DFT results

Task: estimate the PET-OMAD-S (machine-learned potential) result for GaRh [P2_13, cubic] (remark: without LO-TO splitting).
Answer: highest-frequency Γ mode without LO–TO splitting 252 cm-1

Task: estimate the PET-OMAD-S (machine-learned potential) result for zinc selenide (at 3 GPa) (remark: without LO-TO splitting).
Answer: highest-frequency Γ mode without LO–TO splitting 224 cm-1
In the lab, ZnSe (zinc blende, F-43m) at ambient pressure shows a highest zone-centre phonon of 205 cm⁻¹ (powder, 300 K, Raman scattering).

Task: estimate the r2SCAN meta-GGA result for W3Ta [Pm-3m, cubic] (remark: without LO-TO splitting).
Answer: highest-frequency Γ mode without LO–TO splitting 198 cm-1

Q: What does DFT-LDA give for cubic aluminum phosphide (-1.6% (110) biaxial strain) (remark: without LO-TO splitting)?
A: The highest-frequency Γ mode without LO–TO splitting is 459 cm-1.
Experiment gives unstrained AlP (F-43m) a zone-centre TO phonon of 13.2 THz.

Q: What does PET-OMAD-S (machine-learned potential) give for TlSr [Pm-3m, cubic] (remark: without LO-TO splitting)?
A: The highest-frequency Γ mode without LO–TO splitting is 90 cm-1.

Task: estimate the r2SCAN meta-GGA result for AlB2-type niobium diboride [P6/mmm, hexagonal] (remark: without LO-TO splitting).
Answer: highest-frequency Γ mode without LO–TO splitting 797 cm-1

Task: estimate the PET-OMAD-S (machine-learned potential) result for TaHf2C3 [P-3m1, trigonal] (remark: without LO-TO splitting).
Answer: highest-frequency Γ mode without LO–TO splitting 658 cm-1

Q: What does PET-MAD-S 1.6 (machine-learned potential) give for HfSiC2 [P-4m2] (remark: without LO-TO splitting)?
A: The highest-frequency Γ mode without LO–TO splitting is 749 cm-1.

Task: estimate the MACE-MPA-0 (machine-learned potential) result for L11 PtCu [R-3m] (remark: without LO-TO splitting).
Answer: highest-frequency Γ mode without LO–TO splitting 220 cm-1

Task: estimate the DFT (PBEsol) result for AlB2-type titanium diboride (under biaxial strain of +2% in the (0001) plane, other dimensions fixed) (remark: without LO-TO splitting).
Answer: highest-frequency Γ mode without LO–TO splitting 820 cm-1

Task: estimate the PET-OMAD-S (machine-learned potential) result for dicopper antimonide [P4/nmm, tetragonal] (remark: without LO-TO splitting).
Answer: highest-frequency Γ mode without LO–TO splitting 192 cm-1

Q: What does rigid-ion Morse (force field) give for layered α-lithium aluminate (uniaxial strain ε = -1.5% along [0001]) (remark: without LO-TO splitting)?
A: The highest-frequency Γ mode without LO–TO splitting is 859 cm-1.